DFT results

Within PBEsol, GaIn4BP6 in Cm, no. 8 is found to have a volume of 21.8 Å³/atom.
HfTa3C2 in C2/m, no. 12 was studied in PBEsol, where its volume equals 14.1 Å³/atom.
Within rigid-ion Morse (force field), BaSr2Sc2O6 in I4/mmm, no. 139 is found to have a volume of 16.2 Å³/atom.
Ga4AsPSb2 in P-1, no. 2 was studied in PBEsol, where its volume equals 20.3 Å³/atom.
Zr3Ti2Pt in Cmmm was studied in r2SCAN, where its volume equals 19.5 Å³/atom.
Within PBEsol, Co2Cu2Ni3 in P-1, no. 2 is found to have a volume of 10.6 Å³/atom.
LaZnGe in I-4m2, no. 119 was studied in r2SCAN, where its volume equals 23.1 Å³/atom.
CaMgIn in P4/nmm, no. 129 was studied in BEEF-vdW, where its volume equals 28.9 Å³/atom.
Zr3Pt4Si4 in Immm, no. 71 was studied in r2SCAN, where its volume equals 16.2 Å³/atom.
Ba4HfZrO8 in Cmmm, no. 65 was studied in PBEsol, where its volume equals 16.6 Å³/atom.
Y2Au2Zn3 in C2/m was studied in HSE12, where its volume equals 19.9 Å³/atom.
HfTi2Co2Li3 in Ama2, no. 40 was studied in r2SCAN, where its volume equals 15.3 Å³/atom.
Within HSE06, Zn4Si3GeO12 in R3, no. 146 is found to have a volume of 8.6 Å³/atom.
In experiments on RbSbF3Br (P-1), the volume is 22.29 Å³/atom (diffraction). Within HSE06, RbSbF3Br in P-1, no. 2 is found to have a volume of 23.8 Å³/atom.
Within r2SCAN, Zr3Sc5Fe2Co6 in C2, no. 5 is found to have a volume of 15.7 Å³/atom.
Co3AgCu2 in P3m1, no. 156 was studied in PBEsol, where its volume equals 11.9 Å³/atom.
CaAuAs in P63mc was studied in r2SCAN (remark: doubtful), where its volume equals 22.4 Å³/atom.
When Ti (P63/mmc) is measured, the volume is 17.66 Å³/atom (diffraction). Within MACE-MPA-0 (machine-learned potential), α-Ti in P6_3/mmc, no. 194 is found to have a volume of 17.3 Å³/atom.
Sr2ZnAsBi in Cmc21 was studied in PBEsol, where its volume equals 30.0 Å³/atom.
Within MACE-MPA-0 (machine-learned potential), Na3AgAl2B2S8 in C2, no. 5 is found to have a volume of 19.6 Å³/atom.
CaCo2BP in I4mm was studied in PBEsol, where its volume equals 13.0 Å³/atom.
Mg2Cd3S2Se3 in Cm, no. 8 was studied in MACE-MPA-0+D3(BJ) (machine-learned potential), where its volume equals 26.2 Å³/atom.
Within SevenNet-0 (machine-learned potential), FeCoNi2 in P-3m1 is found to have a volume of 10.8 Å³/atom.
Within HSE06, K4Ag2SbBi in Amm2, no. 38 is found to have a volume of 35.8 Å³/atom.
PdNi2Ge2Si in P4mm, no. 99 was studied in MACE-MPA-0 (machine-learned potential), where its volume equals 14.2 Å³/atom.
Within HSE06, Sn2SiSe3S in Cm, no. 8 is found to have a volume of 31.2 Å³/atom.
CaCuGa2Sn in C2 was studied in r2SCAN, where its volume equals 20.5 Å³/atom.
Within r2SCAN, ZrTa5Ir2 in P-4m2, no. 115 is found to have a volume of 17.4 Å³/atom.
TiZnGa in P6_3/mmc, no. 194 was studied in r2SCAN, where its volume equals 15.1 Å³/atom.
Within PBEsol, ScTiSnN in P6_3mc, no. 186 is found to have a volume of 15.2 Å³/atom.
CuAg2O in C2/m, no. 12 was studied in MACE-MPA-0 (machine-learned potential), where its volume equals 14.1 Å³/atom.
SnPbGeBr6 in P312, no. 149 was studied in vdW-DF3-opt1, where its volume equals 32.2 Å³/atom.